Simulation summary

compound	symmetry	case	theory	result	lab value
Al3As3Si3Se2S	No. 157	-	rVV10	bulk modulus 34 GPa	-
Bi2O2S	Pnnm	+1% uniaxial strain along [001]	hybrid DFT (HSE06)	lattice constant a 3.904 Å; lattice constant b 11.90 Å; lattice constant c 3.873 Å; density 8.898 g/cm³; mean distance to the nearest neighbour 2.347 Å; shortest distance from S to its first shell of neighbours 2.985 Å	Bi2O2S (Pnnm): a = 3.874 Å (X-ray diffraction, on the paper's own axes)